Simulation summary

According to DFT (r2SCAN), trigonal ordered Ga0.25Al0.75Sb0.25As0.75 [P3m1] (under biaxial strain of +2.4% in the (0001) plane) has a V/N of 25.4 Å3/atom.
According to DFT (r2SCAN), Hg4Zn2S3Te3 [P3m1] has a V/N of 28.4 Å3/atom.
According to DFT (r2SCAN), hexagonal Sc2NbB6 [P6/mmm] has a V/N of 9.6 Å3/atom.
According to DFT (PBEsol), rhombohedral Cu2Pb3Se3Te2 [R-3m] has a V/N of 24.4 Å3/atom.
According to DFT (PBEsol), tetragonal vanadium disilicide (VSi2) [I4/mmm] has a V/N of 12.5 Å3/atom. Experimentally, VSi2 (P6422) has a volume of 12.82 Å³/atom (diffraction).
According to N12, orthorhombic Au3InSb2 [Cmcm] (uniaxial strain ε = +1% along [100]) has a V/N of 23.0 Å3/atom.
According to DFT (PBEsol), tetragonal Ru2NiGe2 [I4mm] has a V/N of 12.9 Å3/atom.
According to DFT (PBEsol), orthorhombic ordered Hf0.75Zr0.25O2 [Cmmm] has a V/N of 10.7 Å3/atom.
At the hybrid DFT (HSE06) level, rhombohedral Mg2HfGeO6 [R3] (R3 atomic arrangement with 23% mixed pairs) shows a V/N of 10.5 Å3/atom.
According to MACE-MPA-0 (machine-learned potential), SmYCo [Immm] (+1% biaxial strain in the (100) plane) has a V/N of 25.5 Å3/atom.
According to vdW-DF2, tetragonal MoPd4 [I4/m] has a V/N of 16.6 Å3/atom.
According to rVV10, orthorhombic SiSSe [Ima2] has a V/N of 26.5 Å3/atom.
According to DFT (PBEsol), tetragonal La6FeCoSn2 [I4mm] has a V/N of 27.9 Å3/atom.
According to WC, hexagonal LaCuGe [P-6m2] has a V/N of 21.3 Å3/atom.
At the PET-OMAD-S (machine-learned potential) level, V3Pt [Pm-3m] shows a V/N of 13.5 Å3/atom. In the lab, it shows a volume of 15.04 Å³/atom (diffraction).
According to DFT (PBEsol), orthorhombic Pt2GaSn [Fdd2] has a V/N of 18.2 Å3/atom.
At the DFT (PBEsol) level, Al3SiCP2N [Cm] shows a V/N of 14.7 Å3/atom.
At the DFT (r2SCAN) level, tetragonal La2Au3Al4Ge [P-4m2] (uniaxial strain ε = -1% along [100]) shows a V/N of 20.6 Å3/atom.
At the DFT (r2SCAN) level, cubic CrCu3 [Pm-3m] (remark: not the ground state) shows a V/N of 12.6 Å3/atom.
At the hybrid DFT (HSE06) level, LiNbO3-type ZnSnO3 [R3c] (+1.5% biaxial strain in the (11-20) plane) shows a V/N of 11.5 Å3/atom.
At the DFT (r2SCAN) level, Sc5RhNi4 [P4/mmm] shows a V/N of 15.8 Å3/atom.
According to PET-OMat-S (machine-learned potential), monoclinic Mg2Ir2Ga3 [C2/m] (under biaxial strain of +1.2% in the (001) plane) has a V/N of 17.6 Å3/atom.
At the SCAN+rVV10 level, tetragonal Ru2PO5 [I4_1/amd] shows a V/N of 11.3 Å3/atom.
According to DFT (PBEsol), monoclinic LaY4LuO9 [Cm] has a V/N of 13.8 Å3/atom.